Simulation summary

Compound  Space group  Case  lab value  Functional  Remark  Result
CrZn₄(110) surface  I4/m, tetragonal  12.6 Å film  -  DFT-HSE06  -  total magnetic moment per atom 0.78 μ_B/atom
BaMgCu  P4/nmm  (100) surface, 8.7 Å film  -  DFT-PBEsol  -  DOS within ~0.2 eV of EF 0.770 states/eV per atom
Rh₈Pt(110) surface  I4/mmm, tetragonal  11.4 Å film  -  HSE12s  doubtful: it includes the strain energy of another functional's geometry  specific surface energy 2.79 J m⁻²
Au₂Al(110) surface  Fm3̄m, cubic  8.5 Å film  -  r2SCAN+SOC  doubtful: it includes the strain energy of another functional's geometry  specific surface energy 0.94 J m⁻²
AlNb₂W₅  Pm, monoclinic  -  -  DFT-r2SCAN  -  mean Nb–neighbor distance (14 nearest neighbors) 2.952 Å
Mg₆SeS₂Te₃  P31m, trigonal  -  -  DFT-r2SCAN  -  G_VRH 16.07 GPa; aggregate Young's modulus Y (VRH) 43.05 GPa; ΔH_mix relative to Mg₂SeTe (P3m1) and Mg₂STe (P3m1) -1.133 meV per atom; VRH Poisson's ratio 0.339; polycrystalline longitudinal sound velocity 4.494 km/s; aggregate shear-wave velocity VS 2.216 km/s
Ni2SeS3  P-3m1  sheet, 1 layer  -  r2SCAN+D3(BJ)  -  heat of formation -0.30 eV atom⁻¹
W₃SnS₄Se₄  Pm, monoclinic  neutral antisite tin on the tungsten sublattice (next to 1 S and 5 Se), 24-atom cell, from the pure elements  -  PET-MAD-S 1.6 (machine-learned potential)  doubtful: it includes the strain energy of another functional's geometry  formation energy E_f 3.41 eV
NbW₄S₈Se₂  Cm, monoclinic  2D sheet, 2 layers  -  DFT-HSE06  -  work function φ 5.89 eV
ilmenite-type MgGeO3  R-3  Se substituting for Ge, 1 in 8  undoped MgGeO3 (Pbca): optical gap 5.68 eV (polycrystal, 295 K, diffuse reflectance)  DFT-HSE06  -  computed largest energy gap near the Fermi level 4.124 eV; computed energy gap between occupied and unoccupied states 4.124 eV
PdSeO₃  -  neutral antisite palladium on the selenium sublattice in a sheet, 40-atom cell  -  MS-PBEl  doubtful  EA 4.44 eV
IrNiSe₄  C2/m, monoclinic  -  -  rev-vdW-DF2  -  DOS within ~0.4 eV of EF 0.469 states/eV per atom
BaMg2P2  I4/mmm  Si substituting for P, 1 in 18  -  TASK  doubtful  computed largest energy gap near the Fermi level 0.677 eV
WSiC₂(112̄0) surface  R3m, rhombohedral  4.6 Å film  -  DFT-r2SCAN  -  average nearest-neighbor distance 1.866 Å; height difference between the highest and lowest nuclei in the film 3.285 Å; shortest nearest-neighbor distance 1.795 Å
ordered PbSe₀.₆₂₅Te₀.₃₇₅  R3̄m, rhombohedral  neutral antisite tellurium on the lead sublattice (site 3 of 4), 48-atom cell  -  DFT-r2SCAN  -  computed largest energy gap near the Fermi level 0.322 eV; computed energy gap between occupied and unoccupied states 0.322 eV
Na₄SnSe₄(001) surface  P4̄2₁c, tetragonal  10.9 Å film  -  PBEsol+D3(BJ)  -  EA 3.97 eV
CrRu₂Zn  P4/mmm, tetragonal  -  -  DFT-PBEsol  -  DOS within ~0.4 eV of EF 0.882 states/eV per atom; G_VRH 85.87 GPa; aggregate Young's modulus Y (VRH) 230.8 GPa; elastic stiffness c11 313.0 GPa; elastic stiffness c12 219.6 GPa; elastic stiffness c13 217.6 GPa
Fe3Co3PdNi9  Pm  neutral Ni vacancy (site 4 of 9), 32-atom cell, from the pure elements  -  DFT-HSE06  doubtful: it includes the strain energy of another functional's geometry  formation energy E_f 1.17 eV
Ti₁₀B₃C₃Si₄  P2/m, monoclinic  -  -  DFT (LDA)  doubtful: it includes the strain energy of another functional's geometry  ΔH_mix relative to Ti₅C₃Si₂ (R3̄m) and Ti₅B₃Si₂ (R3̄m) -7.125 meV per atom
Ba₂Zn₆Sn₃  P31m, trigonal  neutral zinc self-interstitial, 33-atom cell  -  DFT-HSE06  -  DOS within ~0.4 eV of EF 0.178 states/eV per atom
Ru₃Co₅  Pmm2, orthorhombic  -  -  BEEF-vdW  -  DOS within ~0.4 eV of EF 1.187 states/eV per atom; DOS spin polarization near EF -21.69 %; maximum local spin moment 1.722 μ_B
Ti2WRu  P4/mmm  (110) surface, 4.3 Å film  -  DFT-r2SCAN  -  work function φ 4.13 eV
Nb₇Mo  P4/mmm, tetragonal  neutral antisite molybdenum on the niobium sublattice (site 2 of 4), 32-atom cell, Nb-rich  -  DFT-PBEsol  -  formation energy E_f 0.06 eV
Ta₃TiC₂Sn₂  P3m1, trigonal  neutral carbon vacancy (next to 6 Ta), 32-atom cell, from the pure elements  -  PET-OMat-S (machine-learned potential)  -  formation energy E_f 2.01 eV
Ag3ScAl2O6  C2/m  -  -  DFT-r2SCAN  doubtful  orientationally averaged effective hole mass (harmonic average) 2.340 m0
Y₂Hf₂N₃  C2/m, monoclinic  -  -  DFT-PBEsol  -  DOS within ~0.4 eV of EF 0.354 states/eV per atom
W2RuPt  I4/mmm  neutral Pt vacancy, 32-atom cell, from the pure elements  -  r2SCAN+SOC  doubtful: it includes the strain energy of another functional's geometry  formation energy E_f 4.37 eV
PtTe₂  P6₃mc, hexagonal  2D sheet, 1 layer  -  rev-vdW-DF2  doubtful: it includes the strain energy of another functional's geometry  heat of formation -0.17 eV atom⁻¹
Bi₅SbSe₂Te₇  Cm, monoclinic  -  -  rVV10  -  heat of formation -0.25 eV atom⁻¹
TiTaCo₃Cu  R3m, rhombohedral  -  -  DFT-r2SCAN  -  cell parameter a 4.761 Å; cell parameter along the c axis 11.33 Å
FeCo2Ga  Fm-3m  Sn substituting for Co, 1 in 16  -  DFT-PBEsol  -  substitutional energy 2.59 eV
CrAl₇  Fm3̄m, cubic  neutral antisite chromium on the aluminum sublattice (next to 12 Al), 32-atom cell  -  PBEsol+DMFT  -  largest persistent d-electron local moment in the paramagnet 3.174 μ_B; maximum equal-time d-shell moment 3.481 μ_B